When IrNiGe2 in Pmn21, orthorhombic is calculated with PBEsol, the calculated density is 11.39 g/cm^3, the mean distance to the closest neighbouring atom is 2.404 Å, the lattice parameter a is 3.585 Å, the b-axis lattice constant is 5.331 Å, the unit-cell parameter c is 6.041 Å and the mean Ir-site bond distance (CN = 10) is 2.633 Å.

We ran r2SCAN on a 2D sheet of TiSiTe (at the lattice parameters of ZrSiTe) and found that its mean distance to the closest neighbouring atom is 2.725 Å, its separation of the outermost nuclei along the surface normal is 6.460 Å and its mean Ti-site bond distance (CN = 8) is 2.790 Å.

We ran PBE on PtNiAgCu5 in Pmm2, orthorhombic ([001] axis strained uniaxially by +1.5%) and found that its DOS within ~0.2 eV of EF is 0.478 states/eV per atom, its strain-induced change in total energy is 0.306 meV/atom and its σ (uniaxial, tension positive) is 0.730 GPa.

In the lab, BeSe (zincblende, F-43m) shows a bulk modulus of 92 GPa. We ran GFN1-xTB (tight binding) on wurtzite BeSe in P63mc and found that its bulk modulus B0 is 89 GPa.

We ran PBEsol on TaMo2N3 in P-3m1, trigonal (biaxial ε∥ = -1.5%, (10-10) plane) and found that its unit-cell parameter c is 16.84 Å, its calculated density is 11.61 g/cm^3, its mean distance to the closest neighbouring atom is 2.157 Å, its minimum first-shell distance around Ta is 2.176 Å, its maximum distance from Ta to its first-shell neighbors is 2.183 Å and its ε⊥ (normal to the (10-10) plane) is 1.320 %.

We ran GFN1-xTB (tight binding) on NbMoS4 in Pmma, orthorhombic (at 2 GPa) and found that its mean atomic volume is 16.3 Å³ per atom.

We ran PBE on GeSi3 in R3m, rhombohedral (biaxial ε∥ = -3%, (0001) plane) and found that its lowest optical phonon frequency at Γ (imaginary shown as negative) is 92.85 1/cm.

Measurements on InN (P63mc) find a bulk modulus of 125.5 GPa (powder, x-ray diffraction in a diamond-anvil cell). We ran PET-OMAD-S (machine-learned potential) on indium nitride (InN) in P63/mmc, hexagonal and found that its bulk modulus B0 is 162 GPa.